Computed values

Within r²SCAN, ordered Sn0.25Ge0.5Si0.25O2 in P2/m, no. 10 is found to have a formation energy from the elements of -2.02 eV per atom.

In3Al3PN5 in P3m1 was studied in MACE-MPA-0 (machine-learned potential), where its formation energy from the elements equals -0.50 eV per atom.

Ba2SiSe5 in Cm was studied in DFT-LDA, where its formation energy from the elements equals -1.21 eV per atom.

Cs2AlH5 in P4/mmm, no. 123 was studied in HSE, where its formation energy from the elements equals -0.26 eV per atom.

Within SCAN+rVV10, ordered Mg1.5Zn0.5SiO4 in P-3m1, no. 164 (remark: doubtful: it includes the strain energy of another functional's geometry) is found to have a formation energy from the elements of -2.89 eV per atom.

Within r²SCAN, HfZrAl in P6_3/mmc, no. 194 is found to have a formation energy from the elements of -0.35 eV per atom.

Ca3SrNb2O9 in P-3m1, no. 164 was studied in MACE-MPA-0 (machine-learned potential), where its formation energy from the elements equals -2.88 eV per atom.

Cs2Rb2TlBr5 in C2, no. 5 was studied in GGA-PBEsol, where its formation energy from the elements equals -1.68 eV per atom.

Within r²SCAN, Li6AgAuO2 in P-6m2, no. 187 is found to have a formation energy from the elements of -1.06 eV per atom.

Measurements on MgTe (P63mc) find a formation enthalpy of -208 kJ/mol (powder, tabulated experimental enthalpy). Within HSE, MgTe in Fm-3m, no. 225 (remark: doubtful: it includes the strain energy of another functional's geometry) is found to have a formation energy from the elements of -0.96 eV per atom.

Na4BaSb2 in R-3m, no. 166 was studied in AM05, where its formation energy from the elements equals -0.62 eV per atom.

KIrSe2 in P-3m1, no. 164 was studied in HSE, where its formation energy from the elements equals -0.82 eV per atom.